Formula; Space group; System; Method; Remark; Result; expt.
YInAl₂N₄; Pmmm; -; GGA-PBEsol; doubtful; mean electron mass 0.16 m_e; -
GeSi₂N₄; Pm; -; GGA-PBE; -; hole mass (harmonic mean over directions) 1.213 m_e; -
SnO₂; Fddd; -; MACE-MPA-0 (machine-learned potential); -; energy of formation -1.43 eV/atom; SnO2 (tetragonal, P42/mnm): formation enthalpy -580.7 kJ/mol (298 K)
hieratite (K₂SiF₆); -; +1.5% uniaxial strain along [111]; r²SCAN; -; "energy relative to the unstrained cell 0.317 meV/atom; uniaxial stress, positive in tension 0.474 GPa"; -
GaAlO3; R3; -; GGA-PBEsol; -; volume 9.6 Å³/atom; -
3R-MoSe₂; -; +1.5% biaxial strain in the (0001) plane; DFT-LDA; -; volume 19.7 Å³/atom; -
ordered AlP₀.₂As₀.₂Sb₀.₆; R3m; -; PBE+D3(BJ); -; volume 26.0 Å³/atom; -
CuZnO₂; P6̄m2; -; MACE-MPA-0 (machine-learned potential); -; volume 11.4 Å³/atom; -
ordered Ta₀.₅Nb₀.₅N; P6̄m2; -; rev-vdW-DF2; doubtful; density of states within about 0.2 eV of the Fermi level 0.069 states/eV per atom; -
CdNiO₂; R3̄m; +1.2% biaxial strain in the (0001) plane; LDA (VWN)+U; -; largest spin moment on one atom 1.757 μB; -
NaMgAs; P4/nmm; -; PBE+D3(BJ); -; volume 22.3 Å³/atom; volume 23.26 Å³/atom (diffraction)
CuF₂; -; atomically thin sheet, on the lattice of AgF2; r²SCAN; -; largest spin moment on one atom 0.753 μB; -